Simulation summary

Crystal & Space group & Theory & Volume per atom [Å^3/atom] & experiment \\
\hline
ordered Mg$_{0.5}$Zn$_{0.5}$O & P3m1, #156 & PBE & 12.3 & - \\
LaO$_8$Si$_2$Ta & I$\bar{4}$m2, #119 & PBEsol & 11.8 & - \\
yttrium aluminum nitride YAl$_3$N$_4$ & C2/m, #12 & LDA & 9.8 & - \\
CuInP$_2$Se$_6$ & P$\bar{3}$1c, #163 & PBE+D3(BJ) & 22.7 & - \\
CsLiO$_4$Te & I$\bar{4}$, #82 & PET-MAD-S 1.6+D3(BJ) (machine-learned potential) & 20.1 & - \\
C$_2$MgO$_6$Sr & Pmc2$_1$, #26 & r2SCAN & 11.2 & - \\
chalcopyrite CuGaSe$_2$ & - & PBEsol & 21.7 & volume = 21.76 Å³/atom (293 K, diffraction) \\
ordered Cd$_{0.5}$Hg$_{0.5}$S & R3m, #160 & PET-OMAD-S (machine-learned potential) & 25.0 & - \\
intermetallic NiAl$_5$ & C2/m, #12 & PBEsol & 14.6 & - \\
Sc2VN3 & P-3m1 & LDA & 9.8 & - \\
intermetallic NbMo & Cmmm, #65 & PET-MAD-S 1.6 (machine-learned potential) & 16.8 & - \\
TiSn2S3Se3 & R3 & SevenNet-0+D3(BJ) (machine-learned potential) & 21.9 & - \\